Calculated properties

I2LiTl [P4/mmm, #123]
functional: MACE-MPA-0 (machine-learned potential)
volume per atom: 34.4 Å^3/atom

YF3 (yttrium fluoride) [R-3c, #167]
functional: GGA-PBEsol
volume per atom: 20.3 Å^3/atom
measured: YF3 (Pnma): volume = 11.95 Å³/atom (diffraction)

L10 PdPt [P4/mmm, #123], +1.5% (001) biaxial strain
functional: GGA-PBE
volume per atom: 15.5 Å^3/atom

hexagonal close-packed aluminum
functional: EAM (force field)
volume per atom: 17.1 Å^3/atom
measured: Al (Fm-3m): volume = 16.60 Å³/atom (diffraction)

Cu2InO4Sc [P2/m, #10]
functional: GGA-PBE
volume per atom: 13.7 Å^3/atom

Zn3SSeTe [P3m1], -1.5% biaxial strain in the (11-20) plane
functional: GGA-PBE
volume per atom: 23.8 Å^3/atom

BrFNa2 [Pmmn, #59], -1.6% (100) biaxial strain
functional: GGA-PBE
volume per atom: 19.8 Å^3/atom

In2AsSb [R3m]
functional: PET-OMat-S (machine-learned potential)
volume per atom: 33.1 Å^3/atom

AuTe2Cl [Cmcm], at 1.5 GPa
functional: GGA-PBE
volume per atom: 27.0 Å^3/atom
measured: AuTe2Cl (Cmcm) at ambient pressure: volume = 26.16 Å³/atom (diffraction)

GaZn2Zr [P4/mmm, #123]
functional: GGA-PBEsol
volume per atom: 16.1 Å^3/atom

Ga4PAs2Sb [Pm]
functional: PET-MAD-S 1.6 (machine-learned potential)
volume per atom: 23.6 Å^3/atom

AlInO6Sc2 [R3, #146], +2% (0001) biaxial strain
functional: SevenNet-0 (machine-learned potential)
volume per atom: 11.6 Å^3/atom

Ni2OSe [R-3m, #166]
functional: revPBE
volume per atom: 12.4 Å^3/atom

GeSiSn [Pmm2, #25], ε_[001] = +1.5%, uniaxial
functional: r2SCAN meta-GGA
volume per atom: 25.7 Å^3/atom

ordered Ge0.4Si0.6 [R-3m, #166], +4.5% (11-20) biaxial strain
functional: LAK
volume per atom: 23.5 Å^3/atom

NaSrIn3P4 [P-43m]
functional: r2SCAN meta-GGA
volume per atom: 27.7 Å^3/atom